With PET-OMAD-S (machine-learned potential), we obtain for HfZr2Pt4Sb4 (I-42m) an elastic constant C$_{44}$ of 49.86 GPa, a ν$_H$ of 0.328, a longitudinal sound velocity v$_l$ (polycrystalline) of 3.999 km s⁻¹, a polycrystalline transverse sound velocity of 2.023 km s⁻¹ and a Debye temperature Θ$_D$ from the average sound velocity of 238.4 K. Calculations on Ag$_2$MgSiO$_4$ (I-4) (P = 2 GPa) with DD-RSH-CAM yield a calculated E$_{gap}$ of 3.8 eV. Calculations on gamma-Si$_3$N$_4$ (Fd-3m) (under uniaxial strain of +1.6% in the [110] direction) with HSE06 yield a calculated minimum direct band gap of 4.518 eV, a harmonic mean of the directional hole effective masses of 0.711 m_0, an E(ε) − E(0) of 4.177 meV per atom and a uniaxial stress (tension positive) of 10.36 GPa. Measurements on unstrained Si3N4 (c (cubic), Fd-3m) find a band gap of 4.8 eV. With LDA, we obtain for the Co-Ni-Li compound CoNi$_2$Li (P4/mmm) a calculated E$_{gap}$ of 0.0 eV. Calculations on the Cr-Mn compound Cr$_2$Mn (C2/m) (+3% isotropic strain within the (010) plane) with MEAM (force field) yield a volume per atom of 12 Å3/atom. With PBEsol, we obtain for the Co-Cu compound CoCu (P-3m1) (P = 5 GPa) a volume per atom of 11 Å3/atom. Calculations on Nb3Ir (Pm-3n) with LDA yield a volume per atom of 16 Å3/atom. Measurements on Nb3Ir (Pm-3n) find a volume of 16.92 Å³/atom (diffraction). With PBEsol, we obtain for the Ba-Co-Cu compound BaCo$_3$Cu$_2$ (P6/mmm) a near-Fermi-level density of states (DOS, window half-width ≈ 0.2 eV) of 0.960 states/eV per atom, a spin polarisation near the Fermi level of -73.25 %, a G$_{Hill}$ of 43.49 GPa, an E$_{VRH}$ of 115.6 GPa, an elastic constant C$_{11}$ of 160.8 GPa and an elastic constant C$_{12}$ of 97.72 GPa. Calculations on Sc4PdNi3 (R-3m) (-2% biaxial strain in the (0001) plane) with r2SCAN yield a strain perpendicular to the (0001) plane of 2.020 %. Calculations on C$_6$H$_9$NO$_4$S (P2$_1$/c) (P = 2 GPa) with r2SCAN+D3(BJ)-ATM yield a volume per atom of 9 Å3/atom. As measured, C6H9NO4S (P21/c) at ambient pressure has a volume of 9.61 Å³/atom (163 K, diffraction). Calculations on Ge$_8$SiC$_7$ (P3m1) (P = 2 GPa) with r2SCAN+rVV10 yield a volumetric change of -3.041 %. With EAM (force field), we obtain for Ag5Pt4Ni (Pmmm) (remark: without LO-TO splitting) a maximum zone-center phonon frequency (no LO-TO splitting) of 206 cm-1. Calculations on CF$_3$I (Cmce) (P = 0.5 GPa) with r2SCAN+D3(BJ) yield a d$_{max}$ from C to its first coordination shell of 1.330 angstrom and a volumetric change of -5.905 %. Calculations on Ge$_5$S$_3$Se$_2$ (Immm) with PET-MAD-S 1.6 (machine-learned potential) yield an E$_f$ of -0.2 eV atom⁻¹. Calculations on C$_8$H$_9$NS (P-1) with r2SCAN+D3(BJ) yield a calculated minimum direct band gap of 2.554 eV. Calculations on Mn4Co2PdNi (Amm2) with r2SCAN yield a net magnetization of 2.3 Bohr magnetons per atom.